In2GaAs2Sb (Imm2), (100) surface, 8.6 Å film / vdW-DF2 (remark: doubtful: it includes the strain energy of another functional's geometry) / surface energy 0.41 J/m2
TiMoAl4 (Amm2), neutral Al vacancy (site 2 of 4), under -1% of biaxial strain in the (010) plane (on the ordered crystal's own axes), 36-atom cell, from the pure elements / PBEsol / formation energy 1.54 eV
GaInS2 (R3m) / PBE+D3(BJ) / calculated smallest direct gap 0.946 eV
perovskite MgGeO3 (Pnma), (001) surface, 7.4 Å film / r2SCAN / calculated smallest direct gap 2.407 eV; vs measured: bulk MgGeO3 (Pbca): optical gap 5.68 eV (polycrystal, 295 K, diffuse reflectance)
PdBi (P6_3/mmc) / PBE / density of states within about 0.2 eV of the Fermi level 0.492 states/eV per atom / mean Fermi velocity 8.469 10⁵ m/s
Ga3PSb2 (P3m1), neutral point defect P_Ga (site 1 of 6), 36-atom simulation cell, with respect to the elemental phases / r2SCAN (remark: doubtful: it includes the strain energy of another functional's geometry) / formation energy 1.89 eV
GeSb2SeTe3 (R3m) / r2SCAN (remark: doubtful: it includes the strain energy of another functional's geometry) / formation energy -0.13 eV/atom
Ni2Fe5(100) surface (C2/m), t_film = 8.2 Å / PBE / density of states within about 0.2 eV of the Fermi level 1.019 states/eV per atom / spin polarisation near the Fermi level -57.30 % / largest spin moment on one atom 2.707 μB
R8 Si (R-3), neutral point defect H_i, supercell size: 32 atoms / LDA (remark: doubtful) / net spin moment of the cell 0.000 μB / largest spin moment on one atom 0.000 μB
Be2TeSe (P-4m2) / PBEsol / hole mass (harmonic mean over directions) 0.302 m_e / highest zone-centre vibration of the computed cell 590.0 cm⁻¹ / energy of mixing from BeTe and BeSe in the F-43m structure 37.38 meV/atom
ZnTe(110) surface, t_film = 4.4 Å / PBEsol / electron affinity 2.91 eV; vs measured: ZnTe (cubic, F-43m): electron affinity 3.5 eV
Ga4ZnMgO8 (F-43m) / PBEsol / energy of mixing from MgGa2O4 and ZnGa2O4 in the Fd-3m structure -1.413 meV/atom
B2 MoW(110) surface (Pm-3m), t_film = 13.5 Å / PBE / surface energy 3.04 J/m2
La2YLuO6 (P3m1), neutral O vacancy (next to 3 La and 1 Y), 30-atom cell / r2SCAN / calculated widest gap near the Fermi level 3.382 eV / calculated gap between filled and empty levels 0.791 eV
GeSnSi4N8 (Pm) / PET-OMat-S (machine-learned potential) / longitudinal speed of sound in a polycrystal 8.174 km/s / transverse speed of sound in a polycrystal 4.432 km/s / elastic Debye temperature 645.5 K
zinc-blende CuCl(110) surface (F-43m), t_film = 7.5 Å / HSE06 / ionization energy 6.45 eV